| Crystal | Space group | Case | Functional | Remark | Result | expt. |
|---|---|---|---|---|---|---|
| LiPdSi₂ | Cmcm, #63 | on the lattice of LiNiSi2 | PBE | - | D(E) averaged from about 0.2 eV below to about 0.2 eV above EF 0.357 states/eV per atom | - |
| MnZr₂MoB₈ | Pmmm, #47 | - | PET-OMat-S (machine-learned potential) | - | ΔEf -0.61 eV per atom | - |
| GdLaO3 | P3m1 | - | HSE06 | doubtful: the k-points may have missed a band edge, or a crossing of bands | theoretical band-gap energy 5.57 eV | - |
| TaNb₄C₅ | R3̄m, #166 | - | PET-OMAD-S (machine-learned potential) | - | volume per atom 11.0 Å³/atom | - |
| Si₅Ge₃Sn₂ | R3m, #160 | +0.75% biaxial strain in the (0001) plane | GFN1-xTB (tight binding) | - | volume per atom 24.5 Å³/atom | - |
| KSn₄P₃O₁₂ | R3c, #161 | +2.4% biaxial strain in the (0001) plane | PBEsol | doubtful: the cells may differ in a second way, such as a distortion that only some of them made, so their differences needn't come from the stated change | hole eff. mass (directional harmonic avg.) 2.078 m0 | - |
| white tin (Sn) | - | - | PBEsol | - | D(E) averaged from about 0.2 eV below to about 0.2 eV above EF 0.467 states/eV per atom; mean magnitude of the group velocity on the Fermi surface 12.91 10⁵ m/s | - |
| Cu₃In₂AlO₆ | C2/m, #12 | -1% uniaxial strain along [100] | PBEsol | - | strain energy 1.004 meV atom⁻¹; σ (uniaxial, tension positive) -2.462 GPa | - |
| Sc2Pd3Al3 | P-4m2 | +1.5% biaxial strain in the (001) plane | r2SCAN | - | D(E) averaged from about 0.2 eV below to about 0.2 eV above EF 0.730 states/eV per atom; strain energy 3.575 meV atom⁻¹; half-trace of the in-plane stress tensor (compression negative) 2.002 GPa | - |
| BiTaO₄ | Cmmm, #65 | started as Cmmm | PBEsol | - | ΔEf -2.10 eV per atom | - |
| InGaPAs | R3m | +1% biaxial strain in the (0001) plane, other dimensions held | GFN1-xTB (tight binding) | - | strain energy 2.119 meV atom⁻¹; half-trace of the in-plane stress tensor (compression negative) 1.367 GPa | - |
| CdMn3Te4 | P-3m1 | at 1.5 GPa | PBE | - | volume per atom 24.2 Å³/atom | - |
| Ti₂WMoS₈ | P3m1, #156 | +2.4% shear strain between [1-100] and [11-20] | rev-vdW-DF2 | - | mean nearest-neighbour (NN) spacing 2.413 Å; minimum distance from S to its nearest neighbors 2.406 Å; maximum first-shell bond length around sulfur 2.440 Å | - |
| Sn₄S₃Se | - | atomically thin sheet | HSE06@PBE | doubtful | E_vac − E_CBM 3.17 eV | - |
| Co2PdGe | Fm-3m | - | SevenNet-l3i5 (machine-learned potential) | - | elastic stiffness coefficient c11 221.2 GPa; elastic stiffness coefficient c12 225.1 GPa; elastic stiffness coefficient c44 42.08 GPa | - |
| norsethite BaMgC₂O₆ | R3̄c, #167 | - | HSE06@PBE | - | theoretical minimum direct band gap 6.527 eV | - |
| HfZrSe4 | R-3m | - | PBEsol | - | a-axis length 4.947 Å; c lattice constant 17.88 Å; density ρ 7.696 g/cm^3; mean nearest-neighbour (NN) spacing 2.661 Å; minimum distance from Hf to its nearest neighbors 2.638 Å; maximum first-shell bond length around hafnium 2.872 Å | - |
| Mg₅ZnO₆ | P31m, #157 | at 15 GPa | optB88-vdW | - | volume per atom 10.5 Å³/atom | - |
| Mo3ReS8 | Pmm2 | +1.6% biaxial strain in the (010) plane, other dimensions held | GFN1-xTB (tight binding) | doubtful: it relaxed to a cell whose proportions differ from the given one's by over 8% | D(E) averaged from about 0.4 eV below to about 0.4 eV above EF 0.282 states/eV per atom; strain energy 5.052 meV atom⁻¹; half-trace of the in-plane stress tensor (compression negative) 2.802 GPa | - |
| PbO | Pmn2₁, #31 | +1.6% biaxial strain in the (010) plane | rev-vdW-DF2 | - | frequency of the lowest Γ-point optical mode (negative values denote imaginary frequencies) 55.81 1/cm | - |
| W₂Mo₂S₇Se | Cm, #8 | +2.4% biaxial strain in the (100) plane | GFN1-xTB (tight binding) | - | hole eff. mass (directional harmonic avg.) 1.070 m0 | - |
| Ga₂NAs | R3m, #160 | - | PBE+D3(BJ) | - | ΔEf -0.08 eV per atom | - |
| Sb₂Te₃ | - | atomically thin sheet, -1% biaxial strain in its plane | PBE+D4 | - | E_vac − E_CBM 3.96 eV | - |
| NaCl-type CsF | - | - | LAK | - | CBM effective mass 0.41 m0 | - |
| HgTe | P3221 | -2% biaxial strain in the (0001) plane | PBE | - | frequency of the lowest Γ-point optical mode (negative values denote imaginary frequencies) 16.04 1/cm | - |
| InHgAsS3 | Cc | -0.75% biaxial strain in the (001) plane | PBE | - | CBM effective mass 0.62 m0 | - |
| YTaIBr₇ | P1, #1 | - | PBE+D3(BJ) | - | ΔEf -1.46 eV per atom | - |
| Cd₂SeTe | R3m, #160 | - | PBE | - | E − E(P4̄m2) 3.68 meV atom⁻¹ | - |
| Bi₂Te₂Se | - | atomically thin sheet, -0.8% biaxial strain in its plane | PBE0@PBE | doubtful: the k-points may have missed a band edge, or a crossing of bands | theoretical band-gap energy 1.96 eV | - |
| cubic CaF₂ | - | +0.75% uniaxial strain along [110] | r2SCAN | without LO-TO splitting | maximum zone-center phonon frequency (no LO-TO splitting) 328 1/cm | unstrained CaF2 (fluorite, Fm-3m): highest zone-centre phonon 323 cm⁻¹ (single crystal, 300 K, Raman spectroscopy) |
| Heusler MnRu₂Ge | - | - | PBEsol | not the ground state | density ρ 10.51 g/cm^3; mean nearest-neighbour (NN) spacing 2.567 Å; a-axis length 5.929 Å; average distance from the Ru site to its 8 nearest neighbors 2.567 Å | a = 5.985 Å (L21, 298 K) |
| ScTa3Fe8 | P3m1 | spins ferromagnetic | PBE | - | volume per atom 13.2 Å³/atom | - |